Simulation summary

FeRhAl2 (space group #123) was studied in DFT (PBEsol), where its magnetic moment per atom equals 0.1 μB/atom. A (001)-oriented slab of CaCrO3 (about 8 Å thick, with Se for the outermost O) was studied in HSE06 hybrid DFT, where its magnetic moment per atom equals 0.5 μB/atom. Within HSE06 hybrid DFT, VOF (space group P41212) is found to have a magnetic moment per atom of 0.7 μB/atom. Within r2SCAN meta-GGA, a (110) slab of TmHg (space group #221) (5.2 Å film) is found to have a magnetic moment per atom of 0.7 μB/atom. A sheet of MnC2O6 (space group R-3) (1 layer) was studied in rVV10, where its magnetic moment per atom equals 0.3 μB/atom. A (11-20) slab of EuAuAs (space group #194) (8.8 Å film) was studied in r2SCAN meta-GGA, where its magnetic moment per atom equals 2.3 μB/atom. Within BLYP, PuSb (space group #225) is found to have a magnetic moment per atom of 2.5 μB/atom. Experimentally, it has a saturation moment per atom of 0.34 μB (single crystal, 5 K, SQUID magnetization). Within r²SCAN+rVV10, a (100) slab of Mn4GaAl5 (space group #12) (11.8 Å film) is found to have a magnetic moment per atom of 1.3 μB/atom. A freestanding sheet of tolbachite (CuCl2) (space group #12) (3 layers) was studied in rev-vdW-DF2, where its magnetic moment per atom equals 0.3 μB/atom. Within r2SCAN meta-GGA, MnFe4Ni2Ga (space group #38) is found to have a magnetic moment per atom of 2.0 μB/atom. Within r2SCAN meta-GGA, a (010) slab of Mn2TiSe4 (space group #8) (3.5 Å film) is found to have a magnetic moment per atom of 1.4 μB/atom. A (001) slab of FeRh2Al8 (space group #71) (10.7 Å film) was studied in DFT (PBEsol) (remark: not the ground state), where its magnetic moment per atom equals 0.1 μB/atom. Within DFT (PBEsol), a (110) slab of MgFe4Rh5 (space group #123) (8.4 Å film) is found to have a magnetic moment per atom of 1.7 μB/atom. Within DFT-LDA, MoVSe2Te2 (space group #6) is found to have a magnetic moment per atom of 0.0 μB/atom. pyroxene-type FeGeO3 was studied in DFT (PBEsol), where its magnetic moment per atom equals 0.8 μB/atom. Within rev-vdW-DF2, a (100) slab of FeTi2Si2 (space group #127) (12.0 Å film) is found to have a magnetic moment per atom of 0.2 μB/atom.